In the lab, GaS (P63/mmc) shows a smallest direct gap of 3.05 eV. G0W0@r²SCAN, plus r²SCAN's shift by spin-orbit coupling gives β-GaS (P6_3/mmc) (geometry optimized at the r²SCAN+rVV10 level) a calculated direct band gap of 3.13 eV.
r²SCANh gives SbSeI (Pnma) a calculated direct band gap of 2.20 eV.
G0W0@HSE06 gives CsYTe3O8 (R-3) (at the r2SCAN geometry) a calculated direct band gap of 5.74 eV.
GLLB-SC predicts that Pb4V2O4(Se2O5)(SeO3)4 (Fdd2) (at the r2SCAN geometry) has a calculated direct band gap of 3.43 eV.